Formula; Symmetry; Functional; Transverse sound velocity vt of the polycrystalline aggregate [km/s]; θD^el [K]; measured
LiNbO3; Cmcm, #63; GGA-PBEsol; 2.125; 297.9; "LiNbO3 (R3c): Debye temperature = 503 K; LiNbO3 (trigonal, R3c): transverse speed of sound = 3.777 km/s (single crystal, 293 K, Hill average of single-crystal constants, adiabatic, resonance)"
CSi7; I-42m, #121; GGA-PBE; 5.516; 701.2; -
B3PAsSb; P3m1, #156; GGA-PBEsol; 4.770; 643.2; -
Al2AsSb; P3m1; WC; 2.849; 317.3; -
wurtzite GaP; P6_3mc, #186; GFN1-xTB (tight binding); 3.260; 381.9; "GaP (F-43m): transverse speed of sound = 3.75 km/s; GaP (zincblende, F-43m): Debye temperature = 456 K"
anatase HfO2; I41/amd; GGA-PBE; 2.420; 334.8; HfO2 (P21/c): Debye temperature = 484 K (polycrystal, from elastic constants, from sonic-resonance elastic moduli)
PaN; P6_3/mmc, #194; r²SCAN; 2.121; 286.3; -
rutile-type MnF2; -; GGA-PBEsol; 2.598; 370.4; transverse speed of sound = 2.764 km/s (rutile, 293 K, Hill average of single-crystal constants, pulse ultrasonic), Debye temperature = 367 K (rutile, from elastic constants)